Simulation summary

CrCu3 [I4/mmm] by SevenNet-l3i5 (machine-learned potential) (remark: not the ground state) → E_f 0.2 eV per atom
Cr4NiGaS8 [F-43m] by TM (remark: doubtful: it includes the strain energy of another functional's geometry) → E_f -0.8 eV per atom
MoInO4 [Cmmm] by MS2 (remark: doubtful: it includes the strain energy of another functional's geometry) → E_f -1.9 eV per atom
Zn2CdTe3 [Cmc2_1] by LAK (remark: doubtful: it includes the strain energy of another functional's geometry) → E_f -0.6 eV per atom
Na2AgF3 [P-3m1] by RPA@r2SCAN → E_f -2.3 eV per atom
Sc2SnN3 [P-3m1] by r²SCAN → E_f -1.2 eV per atom
Al2SiSe [R-3m] by MACE-MPA-0 (machine-learned potential) → E_f -0.2 eV per atom
La4ZnAg2Ga [R3m], R3m configuration, 75% heteroatomic pairs by r²SCAN → E_f -0.4 eV per atom
Ti8PdAuZn2 [I4/mmm] by TM (remark: doubtful: it includes the strain energy of another functional's geometry) → E_f -0.3 eV per atom
In4N2AsSb [P-4m2] by SCAN (remark: doubtful: it includes the strain energy of another functional's geometry) → E_f 0.1 eV per atom
ordered Ba0.5Ca0.5CoSi [P4mm] by MACE-MPA-0 (machine-learned potential) (remark: doubtful: it relaxed to a cell whose proportions differ from the given one's by over 8%) → E_f -0.5 eV per atom
K2MnBr4 [I4/mmm] by HSE (remark: not the ground state) → E_f -1.7 eV per atom
Cd4Sn3Se2Te5 [R3m] by GGA-PBEsol → E_f -0.3 eV per atom
ZrTiMoO6 [Cm] by r²SCAN → E_f -3.0 eV per atom
fluorite-type SiO2 [Fm-3m] by MACE-MPA-0 (machine-learned potential) (remark: doubtful: it includes the strain energy of another functional's geometry) → E_f -1.8 eV per atom; vs expt.: SiO2 (alpha quartz, P3121): formation enthalpy = -910.94 kJ/mol, or -3.1471 eV/atom
Ni2CuAl [P4/mmm] by HSE → E_f -0.4 eV per atom; vs expt.: Ni2CuAl (alloy, Pm-3m): formation enthalpy = -155.6 kJ/mol (high-temperature direct reaction calorimetry)
GePoTe [P2_1/m] by rev-vdW-DF2 → E_f 0.0 eV per atom
Co2AgCu3Al2 [R3m] by SevenNet-l3i5 (machine-learned potential) → E_f -0.1 eV per atom
Al4AsSb3 [Pc] by HSE → E_f -0.4 eV per atom
ZrTi7S8 [P-6m2] by GGA-PBEsol → E_f -1.7 eV per atom
TaNb2S3Se3 [P3m1] by r2SCAN-L (remark: doubtful: it includes the strain energy of another functional's geometry) → E_f -1.0 eV per atom
Ta3Nb3In2 [I4mm] by MACE-MPA-0 (machine-learned potential) → E_f 0.0 eV per atom
PtNi2CuGa4 [P4mm] by GGA-PBEsol → E_f -0.3 eV per atom
BiAt3 [R-3] by vdW-DF2 → E_f -0.6 eV per atom